Q: What does r²SCAN give for Sr2CoAuC (space group P4/mmm)?
A: The energy of formation is -0.2 eV/atom.

Task: estimate the PBEsol result for TiIrPtAu (space group Pmmm) (remark: without LO-TO splitting).
Answer: top optical phonon 207 cm-1

Q: What does HSE06 give for LaRh2NiB (space group P4/mmm)?
A: The density of states within about 0.4 eV of the Fermi level is 0.151 states/eV per atom.

Task: estimate the r²SCAN result for C11b Cr2Al (space group I4/mmm) (+1.6% biaxial strain in the (110) plane, other dimensions held).
Answer: mean distance to the nearest neighbour 2.451 Å, shortest distance from Al to its first shell of neighbours 2.636 Å and longest distance from Al to its first shell of neighbours 2.952 Å

Task: estimate the r²SCAN+D3(BJ) result for CsH2I (space group Pmmn).
Answer: lowest optical phonon at the zone centre (negative if imaginary) -188.6 cm⁻¹

Task: estimate the r²SCAN0 result for ordered Sn0.125Ge0.25Si0.625 (space group P-42m) (+2% [001] uniaxial strain, lateral dimensions fixed).
Answer: theoretical band gap 1.5 eV

Task: estimate the TM result for Y4HfZrN6 (space group C2/m) (-2.4% biaxial strain in the (001) plane).
Answer: theoretical band gap 0.0 eV

Q: What does mBEEF give for VTaC (space group R3m) (remark: doubtful: it includes the strain energy of another functional's geometry)?
A: The energy of formation is -0.4 eV/atom.

When ScPO4 (I41/amd) is measured, the optical gap is 7.5 eV (powder, exciton peak in VUV luminescence excitation spectrum).
Task: estimate the DSH result for ScPO4 (space group Cmmm).
Answer: theoretical band gap 4.5 eV

Task: estimate the LDA result for MoN (space group P6_3/mmc) (uniaxial [0001] strain of +1%).
Answer: lowest optical phonon at the zone centre (negative if imaginary) 117.5 cm⁻¹

Q: What does r²SCAN give for Y2SiAlC (space group P4/mmm)?
A: The theoretical band gap is 0.0 eV.

Task: estimate the PBEsol+DMFT result for Rb2NiBr5 (space group I4mm) (fixed Cs2NiBr5 cell).
Answer: theoretical band gap 0.3 eV

Task: estimate the r²SCAN+rVV10 result for NbSn2S2Se4 (space group P3m1).
Answer: density of states within about 0.2 eV of the Fermi level 0.295 states/eV per atom

Q: What does rMS-RPBEl give for CuSiSO2 (space group Pmc2_1) (pressurized to 4 GPa) (remark: doubtful: the k-mesh, or the interpolation on it, may be too coarse)?
A: The net moment is 0.1 μB/atom.

Task: estimate the r²SCAN result for BaB2SiSe6 (space group P1).
Answer: volume 23 Å³/atom

Task: estimate the PBEsol result for GaScIn2N4 (space group Cm) ((100) plane strained biaxially by +2%, remaining dimensions unchanged).
Answer: energy relative to the unstrained cell 12.77 meV/atom and mean in-plane stress, positive in tension 8.470 GPa

Task: estimate the r²SCAN result for AgNi5 (space group Pmmm).
Answer: energy of formation 0.2 eV/atom

Task: estimate the PET-OMAD-S (machine-learned potential) result for RbLiZnO2 (space group P3m1).
Answer: shear modulus (Hill average) 42.83 GPa, Young's modulus (Hill average) 107.2 GPa, elastic constant C11 125.3 GPa, elastic constant C12 44.19 GPa, elastic constant C13 38.53 GPa and elastic constant C33 155.9 GPa

Task: estimate the PBEsol result for BSi2As (space group I-42d) (-0.75% biaxial strain in the (001) plane).
Answer: lowest optical phonon at the zone centre (negative if imaginary) 142.6 cm⁻¹

Q: What does HSE06 give for CaFe2Al3 (space group P4/mmm) (+1.12% shear, axes [110] and [001])?
A: The lowest optical phonon at the zone centre (negative if imaginary) is 107.1 cm⁻¹.

Q: What does PBEsol give for Ru6Ge2Si (space group P-6) (remark: without LO-TO splitting)?
A: The top optical phonon is 425 cm-1.

Q: What does PET-OMAD-S+D3(BJ) (machine-learned potential) give for Sr3Al2O6 (space group I4/mmm)?
A: The volume is 12 Å³/atom.

Q: What does LDA give for CdSnZn2Te4 (space group I-4)?
A: The energy of formation is -0.2 eV/atom.

Q: What does PBEsol give for LaAgSb2 (space group P4/nmm)?
A: The volume is 26 Å³/atom.

Task: estimate the HSE06 result for MnBeZn2O4 (space group I-42m) (uniaxial [110] strain of -0.8%).
Answer: lattice constant a 4.465 Å, lattice constant c 8.540 Å, density 5.046 g/cm³, mean distance to the nearest neighbour 1.790 Å, shortest distance from Zn to its first shell of neighbours 1.973 Å and longest distance from Zn to its first shell of neighbours 1.973 Å

Q: What does AM05 give for Mo4SiC2P (space group P-6m2)?
A: The volume is 12 Å³/atom.

Q: What does PBEsol give for BaEuIr2Ge6 (space group Amm2)?
A: The density is 9.213 g/cm³, the mean distance to the nearest neighbour is 2.596 Å, the lattice constant a is 6.317 Å, the lattice constant b is 6.283 Å, the lattice constant c is 10.08 Å and the mean distance from the Eu site to its 17 nearest neighbours is 3.375 Å.

Task: estimate the DD-r²SCANH+SOC result for AsF4 (space group P1) (at 4.5 GPa).
Answer: theoretical smallest direct gap 9.038 eV

Q: What does LDA give for HfW2TiSi4 (space group Pm) (remark: doubtful: it includes the strain energy of another functional's geometry)?
A: The energy of formation is -0.5 eV/atom.

Q: What does HSE06 give for Mg3Hf3NiPd5 (space group Cmm2) (pressurized to 16 GPa)?
A: The volume is 15 Å³/atom.

Task: estimate the HSE06 result for Ni3Zn3Si (space group R-3m).
Answer: elastic constant C44 44.24 GPa, Poisson's ratio (Hill average) 0.360, longitudinal speed of sound in a polycrystal 5.218 km/s, transverse speed of sound in a polycrystal 2.443 km/s and elastic Debye temperature 350.1 K

Q: What does SevenNet-0 (machine-learned potential) give for La2CrMoO8 (space group C2) (+3% [001] uniaxial strain, lateral dimensions fixed) (remark: without LO-TO splitting)?
A: The top optical phonon is 789 cm-1.